First-principles data

r²SCAN+rVV10 run on AsTe2Zn3 (Pbca, no. 61) finished: volume = 23.9 Å3/atom
an optimally tuned hybrid with spin-orbit coupling run on Zn3GeAs2S2 (P-4m2) finished: theoretical band gap = 1.21 eV
PBEsol run on Al6Rb7Si6 (Fmmm, no. 69) finished: formation energy from the elements = -0.05 eV per atom
r2SCAN run on Co3Ge4W (R3, no. 146), (10-11) face finished: NH3 adsorption energy ΔE_ads in the molecular state from r2SCAN = -0.87 eV
HSE06 run on B2CrGaO6 (R-3, no. 148) finished: theoretical band gap = 5.11 eV
r2SCAN run on AlLa4O20Ta4TiTl (P2_1, no. 4) finished: formation energy from the elements = -3.28 eV per atom
r2SCAN run on Sr3InN3 (P63/m) finished: bulk modulus K = 68 GPa
HSE06 run on BiO4Ru (P2_1/c, no. 14) finished: theoretical band gap = 1.35 eV
the study of adsorption in BEEF-vdW (on RPBE's structures) run on Ag2Ru2Zr3 (I4/mmm, no. 139), (001) face, slab: large finished: Bayesian error estimate σ for the adsorption energy of hydrogen (BEEF-vdW) = 0.11 eV, σ(E_ads) of CO from the BEEF-vdW ensemble = 0.22 eV, Bayesian error estimate (BEEF-vdW) for the difference in hydrogen and CO adsorption energies = 0.13 eV
r2SCAN run on C3Hf2Ta (C2/m, no. 12) finished: bulk modulus K = 278 GPa
r2SCAN run on Ti3Ga2N2 (P-3m1) finished: magnetic moment per atom = 0.00 μB/atom
r²SCAN+D4 run on BiClO2Zn (P4mm, no. 99) finished: density ρ = 6.42 g/cm3, E_hull (compound itself excluded from the hull) = 40 meV atom⁻¹
HSE06 run on cubic double perovskite Ba2O6ScTa finished: theoretical band gap = 4.70 eV; vs observed: band gap = 4.66 eV (powder, diffuse reflectance)
r²SCANh run on Ba4N4Ti (P-1, no. 2) finished: theoretical band gap = 1.65 eV
r²SCAN+rVV10 run on Cs3RbPtTe (Pmn21), (010) surface finished: specific surface energy = 0.29 J/m2
HSE06 run on Ca3TeSe2 (P-3m1) finished: theoretical minimum direct band gap = 3.20 eV, theoretical E_gap with SO coupling = 2.02 eV
HSE06+D3 run on silicon disulfide (P4_2/nmc, no. 137) finished: theoretical band gap = 2.62 eV
HSE06 run on wolframite-type MgWO4 (P2/c) finished: theoretical minimum direct band gap = 4.94 eV, theoretical E_gap with SO coupling = 4.86 eV; vs observed: band gap = 4.95 eV (77 K, excitation threshold of thermally stimulated luminescence), band gap = 4.06 eV (wolframite, monoclinic)
DD-r²SCANH with spin-orbit coupling run on AcH2N2Na (Cm, no. 8) finished: theoretical band gap = 3.81 eV
r2SCAN run on full-Heusler GaRu2Ti finished: theoretical band gap = 0.00 eV
r²SCAN+rVV10 run on hafnium diantimonide (P4/nmm, no. 129), (101) face finished: work function Φ = 4.75 eV
r2SCAN run on Hf3Rh4Si4 (Immm, no. 71) finished: mean energy for a set of vacant lattice sites = 2.03 eV
r2SCAN run on Nb2O5 (P41212) finished: formation energy from the elements = -2.89 eV per atom; vs observed: Nb2O5 (phase not stated): formation enthalpy = -455.2 kcal/mol (298 K, combustion calorimetry)
HSE06 run on CuLiMg2Rb2Te4 (C222, no. 21) finished: theoretical minimum direct band gap = 3.05 eV, theoretical E_gap with SO coupling = 2.80 eV